Rh$_{2}$FeSb (I4/mmm, no. 139); WC; net spin moment: 0.82 μB/atom; vs expt.: Rh2FeSb (phase not stated): saturation moment per atom = 0.7 μB (77 K, in 7 kOe)
CaS$_{2}$ (calcium disulfide) (Cmcm, no. 63); r²SCAN; electron effective mass m*: 0.40 m0
SnLaKF$_{6}$ (P3, no. 143); r²SCAN; electron effective mass m*: 1.58 m0
Pb2Sn2SeSTe2 (Pm); PBE0-1/3+SOC; volume per atom: 31.1 Å³/atom
W$_{3}$TiB$_{4}$ (Pmm2, no. 25); GGA-PBEsol; softest optical mode frequency at q = 0 (negative if unstable): 127.3 1/cm; electron-phonon interaction constant lambda: 0.472; average distance an electron travels between collisions at 300 K: 7.250 nm
Zn$_{4}$SeSPo$_{2}$ (I$\bar{4}$, no. 82); sX-LDA; calculated band gap: 1.07 eV
ZrS$_{3}$ (zirconium trisulfide) (P2$_{1}$/m, no. 11), -2% [100] uniaxial strain; r²SCAN+D3(BJ) (remark: without LO-TO splitting); ω$_{max}$(Γ): 538 1/cm; vs expt.: unstrained ZrS3 (monoclinic ZrS3 type, P21/m): highest zone-centre phonon = 527 cm⁻¹ (Raman spectroscopy)
TiSc$_{2}$O$_{5}$ (Cmcm, no. 63); PET-OMat-S (machine-learned potential); bulk modulus B$_{0}$: 159 GPa
VZr$_{2}$B$_{4}$ (Immm, no. 71), +1.2% equibiaxial strain in (001); r²SCAN; length of lattice vector a: 3.160 Å; lattice constant b: 3.393 Å; cell length c: 14.62 Å; mass per unit volume: 5.861 g/cc; average distance from each atom to its closest neighbor: 2.045 Å; minimum first-shell coordination distance d$_{min}$ of B: 1.721 Å
SbAsN$_{6}$ (R3, no. 146), +1% [11$\bar{2}$0] uniaxial strain; GGA-PBEsol; calculated band gap: 0.79 eV
Cu$_{2}$BaO$_{3}$ (Cmmm, no. 65); HSE06 (remark: without LO-TO splitting); ω$_{max}$(Γ): 606 1/cm
Hf$_{4}$CO (P2/m, no. 10); MACE-MPA-0 (machine-learned potential); volume per atom: 15.8 Å³/atom